| crystal | symmetry | case | lab value | theory | remark | result |
|---|---|---|---|---|---|---|
| rhombohedral SnP2S6 | R3, #146 | - | band gap = 2.3 eV (layered rhombohedral R3, single crystal, UV-Vis-NIR transmission) | r2SCAN+rVV10 | - | theoretical VBM–CBM gap 1.6 eV |
| rhombohedral Zn4Se3S | R3m, #160 | - | - | r²SCAN | - | high-frequency dielectric constant 6.16; ionic dielectric constant 3.14; refractive index (RI) 2.48; birefringence δ 0.006; normal-incidence reflectivity from ε∞ 0.181; high-frequency polarizability α∞ 26.5 Å³ per formula unit |
| monoclinic InIrSe3 | C2/m, #12 | at T = 600 K | - | r²SCAN | - | phonon thermal conductivity (κph) 3.8 W/m·K; lattice thermal conductivity κ_pure of isotopically pure material 3.9 W/m·K; lattice thermal conductivity at a grain size of 100 nm 2.3 W/m·K; lattice contribution to the thermal diffusivity 2.2 mm²/s; isochoric heat capacity Cv 1.76 MJ/(m³ K); anharmonic phonon line width in % of frequency (heat-capacity-weighted average) 2.2 |
| stannite CuZn2InS4 | I-42m, #121 | mobile holes (h⁺) | - | r2SCAN with spin–orbit coupling | The undoped crystal's own electrons and holes change the coefficient by 10 μV/K or more up to 10¹⁸ per cm³ at 900 K, and the second set's often at heavier doping and lower temperature too. Those values hang on the gap, and on giving electrons and holes the same relaxation time. r2SCAN usually makes a gap too narrow. HSE06 gives these bands a gap of 2.04 eV | 300 K Seebeck coefficient when doped to 1e+18 carriers per cubic centimeter 610 μV/K; 300 K Seebeck coefficient when doped to 1e+19 carriers per cubic centimeter 414 μV/K; 300 K Seebeck coefficient when doped to 1e+20 carriers per cubic centimeter 231 μV/K; 300 K Seebeck coefficient when doped to 1e+21 carriers per cubic centimeter 98 μV/K |
| tetragonal NaMnSb | P4/nmm, #129 | - | - | r²SCAN | - | mass-specific isochoric heat capacity at 298 K 0.361 J/g·K |
| rhombohedral GaGeSe | R-3m, #166 | - | - | HSE06 with spin–orbit coupling | - | 600 K intrinsic carrier concentration 8.7e+14 per cm³; 900 K intrinsic carrier concentration 4.4e+16 per cm³ |
| orthorhombic PbB4O7 | Pmn21, #31 | mobile holes (h⁺) | - | HSE06 with spin–orbit coupling | - | 300 K Seebeck coefficient when doped to 1e+18 carriers per cubic centimeter 568 μV/K; 300 K Seebeck coefficient when doped to 1e+19 carriers per cubic centimeter 371 μV/K; 300 K Seebeck coefficient when doped to 1e+20 carriers per cubic centimeter 187 μV/K; 300 K Seebeck coefficient when doped to 1e+21 carriers per cubic centimeter 60 μV/K |
| Cu2SiS3 | Imm2 | holes | - | HSE06 with spin–orbit coupling | - | 900 K Seebeck coefficient when doped to 1e+18 carriers per cubic centimeter 604 μV/K; 900 K Seebeck coefficient when doped to 1e+19 carriers per cubic centimeter 483 μV/K; 900 K Seebeck coefficient when doped to 1e+20 carriers per cubic centimeter 286 μV/K; 900 K Seebeck coefficient when doped to 1e+21 carriers per cubic centimeter 100 μV/K |
| FeSi4P4 | P1 | at 300 K | - | r²SCAN | - | phonon thermal conductivity (κph) 44 W/m·K; lattice thermal conductivity κ_pure of isotopically pure material 45 W/m·K; lattice thermal conductivity at a grain size of 100 nm 18 W/m·K; lattice contribution to the thermal diffusivity 21 mm²/s; isochoric heat capacity Cv 2.08 MJ/(m³ K); anharmonic phonon line width in % of frequency (heat-capacity-weighted average) 0.26 |
| YS2 | C2/m | - | - | r²SCAN | - | position of the strongest Raman peak 517 1/cm; area percentage of the strongest Raman peak 34; scattering efficiency per unit path length and solid angle of the strongest Raman peak 1700 ×10⁻⁹ per cm per sr; Raman scattering efficiency dS/dΩ summed over all modes 5100 ×10⁻⁹ per cm per sr; average electronic dielectric constant 6.21 |
| tetragonal AgGaSiSe4 | I-4, #82 | at T = 300 K | - | r2SCAN+rVV10 | - | size of cubic forces relative to harmonic forces in per cent for classical thermal motion 18; Γ_4ph as a percentage of Γ_total for heat-carrying phonons 14; Wigner coherence term as a percentage of total κL 3 |
| Ge3Se2S | C2/m | electrons | - | r2SCAN with spin–orbit coupling | The undoped crystal's own electrons and holes change the coefficient by 10 μV/K or more up to 10¹⁹ per cm³ at 300 K, up to 10¹⁹ at 600 K and up to 10²⁰ at 900 K, and the second set's often at heavier doping and lower temperature too. Those values, of which some even have their sign reversed, hang on the gap, and on giving electrons and holes the same relaxation time. r2SCAN can close a real gap. HSE06 gives these bands a gap of 0.15 eV | peak relaxation-time-normalized power factor at 300 K 17 ×10¹⁰ W/(m K² s); peak relaxation-time-normalized power factor at 600 K 66 ×10¹⁰ W/(m K² s); peak relaxation-time-normalized power factor at 900 K 130 ×10¹⁰ W/(m K² s) |
| triclinic PdGaF6 | P-1, #2 | - | - | r²SCAN | - | high-frequency edge of the phonon DOS 636 1/cm; highest LO phonon frequency at Γ 634 1/cm; mean phonon frequency 297 1/cm; ΘD from the first moment of the phonon DOS 569 K; width of the largest phonon bandgap 34 1/cm; ZPVE 55.2 meV atom⁻¹ |
| TlCuHfSe3 | Cmcm | - | - | HSE06 with spin–orbit coupling | - | Seebeck coefficient along a at zero doping and T = 600 K -103 μV/K; Seebeck coefficient along a at zero doping and T = 900 K -122 μV/K; intrinsic Sbb(600 K) -1027 μV/K; intrinsic Sbb(900 K) -693 μV/K; intrinsic c-axis thermopower at 600 K 839 μV/K; intrinsic c-axis thermopower at 900 K 627 μV/K |
| monoclinic K2MoO2S2 | C2/c, #15 | negative charge carriers (e⁻) | - | HSE06 with spin–orbit coupling | - | 300 K Seebeck coefficient when doped to 1e+18 carriers per cubic centimeter -620 μV/K; 300 K Seebeck coefficient when doped to 1e+19 carriers per cubic centimeter -421 μV/K; 300 K Seebeck coefficient when doped to 1e+20 carriers per cubic centimeter -224 μV/K; 300 K Seebeck coefficient when doped to 1e+21 carriers per cubic centimeter -50 μV/K |
| P2Te2O9 | Cc | - | - | r²SCAN | - | vibrational contribution to the free energy at 50 K 85 meV atom⁻¹; vibrational contribution to the free energy at 100 K 83 meV atom⁻¹; vibrational contribution to the free energy at 200 K 74 meV atom⁻¹; vibrational contribution to the free energy at 298 K 59 meV atom⁻¹; vibrational contribution to the free energy at 600 K -21 meV atom⁻¹; vibrational contribution to the free energy at 1000 K -179 meV atom⁻¹ |
| BaCu2SnSeS3 | P1 | at 300 K | - | r2SCAN+rVV10 | - | phonon frequency at 50% of cumulative κ_lat (grain size 100 nm) 39 1/cm; phonon frequency at 90% of cumulative κ_lat (grain size 100 nm) 89 1/cm |
| orthorhombic TiTaO4 | Cmm2, #35 | - | - | r2SCAN+U | - | formation energy from the elements -3.2 eV atom⁻¹ |
| monoclinic Ca4Al2Si2O11 | C2, #5 | mobile holes (h⁺) | - | r2SCAN with spin–orbit coupling | - | 600 K Seebeck coefficient when doped to 1e+18 carriers per cubic centimeter 831 μV/K; 600 K Seebeck coefficient when doped to 1e+19 carriers per cubic centimeter 632 μV/K; 600 K Seebeck coefficient when doped to 1e+20 carriers per cubic centimeter 434 μV/K; 600 K Seebeck coefficient when doped to 1e+21 carriers per cubic centimeter 232 μV/K |
| tetragonal BaSr2Ti2O7 | I4/mmm, #139 | negative charge carriers (e⁻) | - | HSE06 with spin–orbit coupling | - | peak relaxation-time-normalized power factor at 300 K 9.3 ×10¹⁰ W/(m K² s); peak relaxation-time-normalized power factor at 600 K 21 ×10¹⁰ W/(m K² s); peak relaxation-time-normalized power factor at 900 K 31 ×10¹⁰ W/(m K² s) |
| ZrRhSn | P-62c | - | - | r²SCAN | - | slope of ω(P) for the highest-energy phonon 2.9 cm-1/GPa; mode Grüneisen parameter of the highest-frequency phonon 1.83; lowest mode Grüneisen constant from 50 cm-1 upwards 1.4; B 153 GPa |
| tetragonal MgCdSe2 | P-4m2, #115 | - | - | r2SCAN+rVV10 | - | slope of ω(P) for the highest-energy phonon 6.7 cm-1/GPa; mode Grüneisen parameter of the highest-frequency phonon 1.22; lowest mode Grüneisen constant from 50 cm-1 upwards -2.5; B 52 GPa |
| tetragonal Cu4HfTe4 | I-42m, #121 | - | - | HSE06 with spin–orbit coupling | - | Seebeck coefficient along a at zero doping and T = 900 K 124 μV/K; intrinsic c-axis thermopower at 900 K -376 μV/K |
| rock-salt HoP | - | mobile holes (h⁺) | - | HSE | - | 600 K Seebeck coefficient when doped to 1e+18 carriers per cubic centimeter -10 μV/K; 600 K Seebeck coefficient when doped to 1e+19 carriers per cubic centimeter -9 μV/K; 600 K Seebeck coefficient when doped to 1e+20 carriers per cubic centimeter -6 μV/K; 600 K Seebeck coefficient when doped to 1e+21 carriers per cubic centimeter 29 μV/K |
| Zn2MnAl3S8 | R-3m | - | - | r²SCAN | - | average on-site IFC (Zn) 102 N/m; average on-site IFC (Mn) 150 N/m; average on-site IFC (Al) 137 N/m; average on-site IFC (S) 146 N/m |
| cubic Ta2MoRh | Fm-3m, #225 | - | - | PBEsol with spin–orbit coupling | - | superconducting gap Δ 0.98 meV; superconducting gap spread 61 %; London length λL 52 nm; superconducting coherence length 50 nm; phonon-enhanced Sommerfeld coefficient 15 mJ/(K² mol of formula units); D(EF) including both spins 0.88 per eV per atom |
| orthorhombic SrYAgTe2Se | Cmcm, #63 | - | - | r2SCAN with spin–orbit coupling | The undoped crystal's own electrons and holes change the coefficient by 10 μV/K or more up to 10¹⁸ per cm³ at 900 K, and the second set's often at heavier doping and lower temperature too. Those values hang on the gap, and on giving electrons and holes the same relaxation time. r2SCAN usually makes a gap too narrow. HSE06 gives these bands a gap of 1.37 eV | intrinsic a-axis conductivity per unit relaxation time (σa/τ) at T = 600 K 0.00018 ×10¹⁸ per Ω m s; intrinsic a-axis conductivity per unit relaxation time (σa/τ) at T = 900 K 0.011 ×10¹⁸ per Ω m s; σb/τ (undoped, 600 K) 0.00011 ×10¹⁸ per Ω m s; σb/τ (undoped, 900 K) 0.0064 ×10¹⁸ per Ω m s; intrinsic electrical conductivity in the c direction divided by the relaxation time at 600 K 5.6e-05 ×10¹⁸ per Ω m s; intrinsic electrical conductivity in the c direction divided by the relaxation time at 900 K 0.0031 ×10¹⁸ per Ω m s |
| monoclinic Y2Ag2Te3S | Cm, #8 | - | - | r2SCAN+rVV10 and r2SCAN | - | mean longitudinal optical phonon energy 23 meV |
| hexagonal Mg2Mo3O8 | P63mc, #186 | - | - | r2SCAN and r2SCAN+U | - | ordinary refractive index 2.545; n (E ∥ c) 1.917 |
| orthorhombic SbAsSe3 | Pnma, #62 | - | - | r2SCAN and r2SCAN+rVV10 | - | highest polar longitudinal optical phonon frequency 241 1/cm |
| orthorhombic GeTe2F12 | Pnnm, #58 | at T = 300 K | - | r2SCAN+rVV10 | - | size of cubic forces relative to harmonic forces in per cent for classical thermal motion 16; Γ_4ph as a percentage of Γ_total for heat-carrying phonons 20; Wigner coherence term as a percentage of total κL 49 |
| YSbS3 | P21/m | at 300 K | - | r2SCAN+rVV10 | - | phonon frequency at 50% of cumulative κ_lat (grain size 100 nm) 66 1/cm; phonon frequency at 90% of cumulative κ_lat (grain size 100 nm) 181 1/cm |